Q: What does DFT (PBE) give for Hf2S3Te (P3m1) (on the lattice of Mo2S3Te)?
A: The near-Fermi-level density of states (DOS, window half-width ≈ 0.2 eV) is 0.649 states/eV per atom.

Q: What does DFT-LDA give for AgSbPCl (Amm2)?
A: The near-Fermi-level density of states (DOS, window half-width ≈ 0.2 eV) is 0.196 states/eV per atom.

Task: estimate the HSE06@PBE result for Cd3SSeTe (No. 8) (Cm ordering, 57% unlike pairs).
Answer: calculated energy band gap 1.15 eV

Task: estimate the GFN1-xTB (tight binding) result for WS2 (P63/mmc) (-2.4% biaxial strain in the (0001) plane).
Answer: volume 16.4 Å3/atom
As measured, unstrained WS2 (P63/mmc) has a volume of 17.68 Å³/atom (diffraction).

Task: estimate the DFT (PBEsol) result for Ba3TaTi2O9 (No. 123) (remark: doubtful).
Answer: DOS spin polarization near E_F 8.00 %

Task: estimate the DFT (PBE) result for NaGaF4 (No. 119) (remark: without LO-TO splitting).
Answer: highest phonon wavenumber at q = 0 (without LO–TO splitting) 587 1/cm

Q: What does rigid-ion Morse (force field) give for CoZnO2 (No. 156) ((0001) in-plane biaxial strain of -1.2%)?
A: The strain-induced change in total energy is 1.874 meV per atom and the half-trace of the in-plane stress tensor (compression negative) is -2.183 GPa.

Task: estimate the PET-OMAD-S (machine-learned potential) result for ordered Hf0.5Ti0.5N (No. 187).
Answer: volume 10.3 Å3/atom

Q: What does DFT (PBEsol) give for Li3Ag3Sn2 (No. 25) ((001) in-plane biaxial strain of +1%)?
A: The maximum distance from Li to its first-shell neighbors is 3.025 Å and the strain along the (001) plane normal is -0.887 %.

Task: estimate the vdW-DF-C09 result for B2NSb (No. 187) (remark: without LO-TO splitting).
Answer: highest phonon wavenumber at q = 0 (without LO–TO splitting) 1043 1/cm

Q: What does DFT (PBEsol) give for TaMo3N4 (No. 12)?
A: The formation energy per atom is -0.77 eV per atom.

Q: What does DFT (PBEsol) give for InGaAlAs3 (No. 8)?
A: The hole effective mass (harmonic mean over directions) is 0.093 m_0.

Task: estimate the PET-OMat-S (machine-learned potential) result for In3P2As (No. 20).
Answer: compression modulus 54 GPa

Q: What does DFT (PBE) give for Mn3Fe3Ge2 (No. 166) (remark: doubtful)?
A: The near-Fermi-level density of states (DOS, window half-width ≈ 0.2 eV) is 0.605 states/eV per atom, the DOS spin polarization near E_F is 73.91 % and the max. atomic spin moment m_s is 2.568 μ_B.

Task: estimate the LAK result for thortveitite-type Mg2As2O7.
Answer: m_e* 0.41 m_0

Q: What does DFT-LDA give for LiCuIn2Se4 (No. 82) ((001) in-plane biaxial strain of -3.6%)?
A: The volume is 23.6 Å3/atom.

Task: estimate the DFT (r2SCAN) result for CdZnO2 (R3m).
Answer: compression modulus 121 GPa

Task: estimate the PET-OMAD-S (machine-learned potential) result for OsSbS (No. 14).
Answer: volume 18.3 Å3/atom

Q: What does DFT (PBEsol) give for Hf3Zr2O4N (No. 160)?
A: The mass per unit volume is 11.38 g/cm^3, the mean nearest-neighbour distance is 2.240 Å, the cell parameter a is 3.161 Å and the average O-site bond length (6 nearest neighbors) is 2.280 Å.

Task: estimate the PBE+D3(BJ) result for BiSbSe3 (P21/m) (remark: doubtful).
Answer: arithmetic mean of the Voigt and Reuss shear moduli 23.78 GPa, Young's modulus (Voigt–Reuss–Hill average) 58.71 GPa and Poisson's ratio (Voigt–Reuss–Hill average) 0.235

Q: What does hybrid DFT (HSE06) give for a 2D form of ZrTiSnSe6 (under an in-plane biaxial strain of +2.4%)?
A: The calculated direct gap E_g,dir is 1.418 eV.

Q: What does DFT (r2SCAN) give for ordered Al0.5Ga0.5N (No. 156) ((11-20) in-plane biaxial strain of -1%)?
A: The cell parameter a is 3.125 Å, the length of lattice vector c is 5.042 Å, the mass per unit volume is 4.817 g/cm^3, the mean nearest-neighbour distance is 1.895 Å, the minimum first-shell coordination distance d_min of Ga is 1.922 Å and the maximum distance from Ga to its first-shell neighbors is 1.949 Å.

Q: What does DFT (PBE) give for InGa2AlO6 (No. 146) ((0001) in-plane biaxial strain of +0.5%)?
A: The strain-induced change in total energy is 0.583 meV per atom and the half-trace of the in-plane stress tensor (compression negative) is 2.073 GPa.

Q: What does DFT (r2SCAN) give for fcc Pd?
A: The c44 is 59.93 GPa, the Poisson's ratio (Voigt–Reuss–Hill average) is 0.400, the longitudinal wave speed c_L in a polycrystal is 4.499 km/s, the speed of sound (shear waves, polycrystal) is 1.834 km/s and the Debye characteristic temperature from elastic data is 250.8 K.
In the lab, it shows a C44 of 72 GPa (fcc, 300 K), a Poisson's ratio of 0.39 (fcc), a longitudinal speed of sound of 4540 m/s (fcc, 293 K), a transverse speed of sound of 1900 m/s (fcc) and a Debye temperature of 274 K (compiled low-temperature limit).

Task: estimate the rVV10 result for WMo3S3Te5 (No. 8) (strained +3.6% in shear between [010] and [001]).
Answer: hole effective mass (harmonic mean over directions) 1.899 m_0, strain-induced change in total energy 5.108 meV per atom and shear component of the stress tensor 1.925 GPa

Q: What does DFT (PBEsol) give for a 2D form of NaSbSeTe?
A: The E_vac − E_CBM is 4.27 eV.

Task: estimate the DFT (PBE) result for Ru2HgSi (No. 123).
Answer: near-Fermi-level density of states (DOS, window half-width ≈ 0.2 eV) 1.069 states/eV per atom and mean carrier speed at the Fermi energy 3.154 10⁵ m/s

Task: estimate the PET-MAD-S 1.6 (machine-learned potential) result for Nb2Ru4CuAl3 (No. 38) ((010) in-plane biaxial strain of +0.8%).
Answer: volume 14.5 Å3/atom

Q: What does SCAN give for Mn2PtNi9 (No. 123)?
A: The volume is 11.2 Å3/atom.

Task: estimate the DFT (PBE) result for TiAgAl2 (Fm-3m).
Answer: min. optical phonon freq. at Γ (imag. as negative) 146.1 1/cm

Task: estimate the PET-OMat-S (machine-learned potential) result for TaNbC (No. 8).
Answer: configurational energy (Pm ordering taken as zero) -0.738 meV per atom

Task: estimate the WC result for BiTaSe4 (No. 187) ((0001) in-plane biaxial strain of -1.5%).
Answer: near-Fermi-level density of states (DOS, window half-width ≈ 0.2 eV) 0.742 states/eV per atom